Calculated properties

When a V_Ti⁰ center (site 1 of 2) in HfTi4Se10 (P-3m1) (45-atom supercell, elemental reference states) is calculated with PBE+D3(BJ), the defect formation energy is 5.9 eV.
When the (100) surface of SiSn (Pmm2) (10.5 Å film, hydrogen-capped) is calculated with GGA-PBEsol, the calculated band gap is 0.9 eV.
We ran GGA-PBEsol on a thin film exposing the (0001) face of Te (tellurium) (roughly 14 Å in thickness, outermost Te sites occupied by Se) and found that its work function is 5.0 eV.
When TaS2 (P63/mmc) is measured, the work function is 5.6 eV. When a sheet of 2H-TaS2 (P63/mmc) (4 layers) is calculated with vdW-DF-C09, the work function is 6.1 eV.
We ran LDA on the Ge4Si(100) surface (C2/m) (17.1 Å thick hydrogen-passivated film) (remark: doubtful: the cell's symmetry or starting geometry may have kept it from a lower structure) and found that its ionization energy is 4.5 eV.
We ran r²SCAN on a Cd_Sc center in Sc2GaN3 (Cmc21) (site fraction 1/12) and found that its lattice constant a is 10.71 Å, its lattice constant b is 6.189 Å, its lattice constant c is 4.635 Å, its mean distance from the doped site to its 5 nearest neighbours is 2.328 Å and its change in volume per atom is 1.172 %.
When a H_i⁰ center in alpha-hafnium metal (36-atom host supercell) is calculated with GGA-PBE, the density of states within about 0.4 eV of the Fermi level is 0.876 states/eV per atom.
We ran PET-OMAD-S (machine-learned potential) on a B_i⁰ center in MoPt2Si3 (Pmc21) (24-atom supercell, elemental reference states) and found that its defect formation energy is 1.5 eV.
When a 2D form of Bi2Sb4Se6Te3 is calculated with HSE06@PBE, the calculated widest gap near the Fermi level is 1.268 eV and the calculated gap between filled and empty levels is 1.268 eV.
We ran GGA-PBEsol on a (11-20) slab of LiCaAlF6 (lithium calcium hexafluoroaluminate) (P312) (thickness t = 7.5 Å) and found that its surface energy is 0.7 J/m2.
We ran GGA-PBEsol on the LiC6(10-10) surface (P6/mmm) (thickness t = 14.9 Å) and found that its density of states within about 0.2 eV of the Fermi level is 0.250 states/eV per atom.
In the lab, SnO2 (P42/mnm) shows a volume of 11.91 Å³/atom (diffraction). When columbite-type stannic oxide is calculated with LDA, the volume is 12 Å³/atom.